Calculated properties

Crystal  Space group  System  Method  Remark  Volume [Å³ per atom]  experimental value
trigonal TiMoC  #156  uniaxial [0001] strain of +1%  MACE-MPA-0 (machine-learned potential)  -  12.4  -
alpha-SnO  P4/nmm  started as Cmce (form 2)  r2SCAN+rVV10  -  17.2  volume 17.48 Å³/atom (diffraction)
orthorhombic Hf3ReS8  #25  -  PBE+D3(BJ)  -  20.1  -
rhombohedral AlAs  #166  -  SCAN  -  18.1  AlAs (F-43m): volume 22.67 Å³/atom (diffraction)
A15 Nb3Ga  -  -  SevenNet-l3i5 (machine-learned potential)  -  17.6  volume 17.21 Å³/atom (diffraction)
tetragonal Ruddlesden-Popper Sr3Hf2O7  #139  P = 10 GPa  PET-MAD-S 1.6 (machine-learned potential)  -  13.8  -
La2ScAlO6  I4/m  +1.6% biaxial strain in the (001) plane  DFT (r2SCAN)  -  12.3  -
wurtzite MgTe  P63mc  -  DFT (PBE)  -  34.4  volume 32.42 Å³/atom (diffraction)
monoclinic ScInAlN3  #12  -  PET-OMat-S+D3(BJ) (machine-learned potential)  -  10.7  -
rhombohedral MgSiAs2  #166  biaxially strained by +3% in the (0001) plane  DFT (PBE)  -  19.9  -
tetragonal CrMoO6  #99  -  DFT (PBEsol)  doubtful: it relaxed to a cell whose proportions differ from the given one's by over 8%  13.4  -
orthorhombic ordered In0.5Al0.5P0.5Sb0.5  #25  -  PET-OMAD-S (machine-learned potential)  -  26.9  -
rhombohedral ordered Ga0.5Al0.5Sb0.75As0.25  #160  -  DFT (PBE)  -  28.5  -
trigonal NbMoN2  #164  -  DFT (LDA)  -  10.1  -
orthorhombic IrAgCuIn  #47  biaxially strained by -2.25% in the (001) plane  DFT (r2SCAN)  -  15.4  -
rock salt ZnO  -  biaxially strained by -0.8% in the (001) plane  DFT (PBEsol)  -  9.7  unstrained ZnO (P63mc): volume 11.90 Å³/atom (293 K, diffraction)
orthorhombic RuCo2PdSi8  #47  -  PET-OMat-S (machine-learned potential)  -  14.2  -
WMoO6  P4mm  +2% biaxial strain in the (001) plane  MACE-MPA-0 (machine-learned potential)  -  14.9  -
ErPtCu4  F-43m  -  PET-OMat-S (machine-learned potential)  -  14.4  -
AlGaPAs  Pm  -  MACE-MPA-0 (machine-learned potential)  -  22.1  -
half-Heusler YAuSn  #216  -  DFT (PBE)  -  25.5  YAuSn (P63mc): volume 22.87 Å³/atom (diffraction)
Li5AgCl6  P-3m1  -3% uniaxial strain along [1-100]  PET-MAD-S 1.6 (machine-learned potential)  -  17.4  -
orthorhombic ordered Hf0.25Ti0.25Zr0.5S2  #21  biaxially strained by +3% in the (100) plane  GFN1-xTB (tight binding)  -  23.8  -
hexagonal Rb6AuCuO2  #187  biaxially strained by +1.2% in the (0001) plane  PET-MAD-S 1.6 (machine-learned potential)  -  35.2  -